Computed values

According to SCAN, Hf$_3$W$_3$Ge$_2$Si in P$\bar{6}$2m, #189 has a N(E) within ~0.2 eV of E$_F$ of 0.905 states/eV per atom. At the MVS level, Ti2CoAl3 in P4/mmm shows a N(E) within ~0.2 eV of E$_F$ of 0.776 states/eV per atom. At the optPBE-vdW level, 1T-NbSe$_2$ (uniaxial [1$\bar{1}$00] strain of +0.75%) shows a N(E) within ~0.2 eV of E$_F$ of 0.653 states/eV per atom, an average electron speed at the Fermi level of 4.173 10⁵ m/s, a ΔE vs. the undeformed cell of 0.362 meV atom⁻¹ and an axial stress under uniaxial loading (tensile positive) of 0.726 GPa. According to r²SCAN, RuB in I4$_1$md, #109 has a N(E) within ~0.2 eV of E$_F$ of 0.605 states/eV per atom, an average electron speed at the Fermi level of 3.268 10⁵ m/s, a ħω_p (directional average) of 4.698 eV, an ab-plane unscreened plasma frequency of 5.122 eV, a ħω_p,c of 3.705 eV and a direction-averaged ρλ of 9.880 10⁻¹⁶ Ω m². At the LDA level, CaNi$_2$P$_2$ in I4/mmm, #139 shows a N(E) within ~0.2 eV of E$_F$ of 0.410 states/eV per atom. According to LAK, MgYAu$_2$ in Fm$\bar{3}$m, #225 has a N(E) within ~0.2 eV of E$_F$ of 0.498 states/eV per atom and an average electron speed at the Fermi level of 7.842 10⁵ m/s. At the rev-vdW-DF2 level, Pt$_2$AgAu in P2/m, #10 (+1% equibiaxial strain in (001)) shows a N(E) within ~0.2 eV of E$_F$ of 0.543 states/eV per atom, an average electron speed at the Fermi level of 5.680 10⁵ m/s, a ΔE vs. the undeformed cell of 3.237 meV atom⁻¹ and a ⟨σ$_∥$⟩ (tension positive) of 3.035 GPa. At the HISS+SOC level, Nb2WTiC4 in Cm shows a N(E) within ~0.2 eV of E$_F$ of 0.265 states/eV per atom. At the HSE level, Cu3Ir4Si2 in P-3m1 shows a N(E) within ~0.2 eV of E$_F$ of 0.355 states/eV per atom. When Ba2Cu2CoO2S2 (I4/mmm) at ambient pressure is measured, the ordered moment is 4.5 μB (for Co, 5 K, powder neutron diffraction). At the LDA level, Ba$_2$Cu$_2$CoO$_2$S$_2$ in I4/mmm, #139 (under 3 GPa) shows a N(E) within ~0.2 eV of E$_F$ of 0.418 states/eV per atom, a spin polarization around the Fermi energy of -52.43 % and a highest spin moment of any atom of 1.520 Bohr magnetons. According to MS2, WTi$_3$N$_4$ in Pmm2, #25 has a N(E) within ~0.2 eV of E$_F$ of 0.277 states/eV per atom, a spin polarization around the Fermi energy of -58.40 % and a highest spin moment of any atom of 0.608 Bohr magnetons. At the r²SCAN level, TiZrB4 in P6/mmm shows a N(E) within ~0.2 eV of E$_F$ of 0.131 states/eV per atom, a modulus of rigidity (Hill average) of 250.4 GPa, a polycrystalline Young's modulus (Hill) of 563.0 GPa, a C11 of 619.7 GPa, a C12 of 55.76 GPa and a C13 of 113.7 GPa. According to TPSS, Ti$_4$CN$_3$ in Cmmm, #65 has a N(E) within ~0.2 eV of E$_F$ of 0.364 states/eV per atom. At the LDA (VWN) level, LuAu$_2$In$_2$ in I4/mmm, #139 (at the lattice parameters of LaAu$_2$In$_2$) shows a N(E) within ~0.2 eV of E$_F$ of 0.477 states/eV per atom. According to HSE, Co$_3$GaAl$_2$ in P4/mmm, #123 has a N(E) within ~0.2 eV of E$_F$ of 0.232 states/eV per atom, a modulus of rigidity (Hill average) of 136.7 GPa, a polycrystalline Young's modulus (Hill) of 335.5 GPa, a C11 of 361.7 GPa, a C12 of 126.2 GPa and a C13 of 127.2 GPa. According to LDA, Au$_2$In in I4/mmm, #139 has a N(E) within ~0.2 eV of E$_F$ of 0.314 states/eV per atom and an average electron speed at the Fermi level of 11.11 10⁵ m/s. At the GGA-PBEsol level, RuPt$_5$ in Cmmm, #65 shows a N(E) within ~0.2 eV of E$_F$ of 1.535 states/eV per atom, a modulus of rigidity (Hill average) of 106.1 GPa, a polycrystalline Young's modulus (Hill) of 284.4 GPa, a Voigt-Reuss-Hill Poisson ratio ν$_{VRH}$ of 0.340, a longitudinal wave velocity of the polycrystalline aggregate of 4.656 km/s and a polycrystalline transverse sound velocity of 2.291 km/s. At the AM05 level, MoNiAl$_2$ in Fm$\bar{3}$m, #225 shows a N(E) within ~0.2 eV of E$_F$ of 0.861 states/eV per atom and an average electron speed at the Fermi level of 3.984 10⁵ m/s. At the rSCAN level, Zr$_2$PdSi$_2$ in P4/mbm, #127 shows a N(E) within ~0.2 eV of E$_F$ of 0.374 states/eV per atom. At the r²SCAN level, ZrMo3CN3 in P3m1 (on the lattice of TiMo3CN3) shows a N(E) within ~0.2 eV of E$_F$ of 0.357 states/eV per atom. At the BEEF-vdW level, Hg$_2$Pd$_3$ in C2/m, #12 (at the lattice parameters of Hg$_2$Ag$_3$) shows a N(E) within ~0.2 eV of E$_F$ of 0.489 states/eV per atom. According to LDA, MgPd$_2$Cu in Fm$\bar{3}$m, #225 has a N(E) within ~0.2 eV of E$_F$ of 0.176 states/eV per atom and an average electron speed at the Fermi level of 9.575 10⁵ m/s. According to r²SCAN, YScNb$_2$Ge$_2$ in P4mm, #99 has a N(E) within ~0.2 eV of E$_F$ of 1.008 states/eV per atom, a ħω_p (directional average) of 3.200 eV, an ab-plane unscreened plasma frequency of 3.201 eV, a ħω_p,c of 3.199 eV, a direction-averaged ρλ of 12.39 10⁻¹⁶ Ω m² and an ab-plane ρ × λ of 13.07 10⁻¹⁶ Ω m². At the revTPSS level, La$_3$AsS$_2$ in Immm, #71 shows a N(E) within ~0.2 eV of E$_F$ of 0.446 states/eV per atom. At the r²SCAN+D3(BJ)-ATM level, Y$_4$AgAl$_3$ in I4/mmm, #139 shows a N(E) within ~0.2 eV of E$_F$ of 0.524 states/eV per atom. At the rev-vdW-DF2 level, Hf5Si in R32 shows a N(E) within ~0.2 eV of E$_F$ of 0.656 states/eV per atom. According to r²SCAN, TiGe in P$\bar{6}$m2, #187 has a N(E) within ~0.2 eV of E$_F$ of 0.448 states/eV per atom, a spin polarization around the Fermi energy of 78.96 % and a highest spin moment of any atom of 1.042 Bohr magnetons. At the r²SCAN+D3(BJ) level, ordered Sn$_{0.5}$Ge$_{0.25}$Si$_{0.25}$ in Pmm2, #25 (-0.75% equibiaxial strain in (001)) shows a N(E) within ~0.2 eV of E$_F$ of 0.032 states/eV per atom, a ΔE vs. the undeformed cell of 0.990 meV atom⁻¹ and a ⟨σ$_∥$⟩ (tension positive) of -0.781 GPa. At the HSE level, TiPdCuAu in I$\bar{4}$m2, #119 shows a N(E) within ~0.2 eV of E$_F$ of 0.319 states/eV per atom, a spin polarization around the Fermi energy of 20.32 % and a highest spin moment of any atom of 0.668 Bohr magnetons. At the LAK level, B2 VRu in Pm$\bar{3}$m, #221 shows a N(E) within ~0.2 eV of E$_F$ of 1.546 states/eV per atom and an average electron speed at the Fermi level of 3.075 10⁵ m/s. At the r²SCAN level, VIr3 in Pm-3m shows a N(E) within ~0.2 eV of E$_F$ of 0.480 states/eV per atom, an average electron speed at the Fermi level of 5.218 10⁵ m/s, a ħω_p (directional average) of 5.601 eV and a direction-averaged ρλ of 10.72 10⁻¹⁶ Ω m². According to WC+SOC, BaPdSnSi2 in I4mm (+1.5% shear strain between [001] and [110]) has a N(E) within ~0.2 eV of E$_F$ of 0.361 states/eV per atom.